NiPdPt2Si4 (space group Pm) | MACE-MPA-0 (machine-learned potential) | B0 163 GPa
rutile hafnium oxide (space group P42/mnm) | PET-OMat-S (machine-learned potential) | B0 211 GPa; vs observed: HfO2 (PbCl2 type, Pnma): bulk modulus 340 GPa
ordered Ba0.5Sr0.5ZrO3 (space group R3m) | rigid-ion Morse (force field) (remark: doubtful) | B0 181 GPa
niobium nitride (space group P63mc) | LDA | B0 255 GPa; vs observed: NbN (hexagonal epsilon-NbN, P63/mmc): bulk modulus 373.3 GPa (ceramic, 300 K, ultrasonic interferometry)
CrHfCN (space group P3m1) | MACE-MPA-0 (machine-learned potential) | B0 215 GPa
Al2Ga2GeO8 (space group Cm) | SevenNet-l3i5 (machine-learned potential) | B0 159 GPa
MgGa3 (space group Pm-3m), on the lattice of LuGa3 | PBEsol | B0 60 GPa
CuCo (space group I41/amd) | MACE-MPA-0 (machine-learned potential) | B0 160 GPa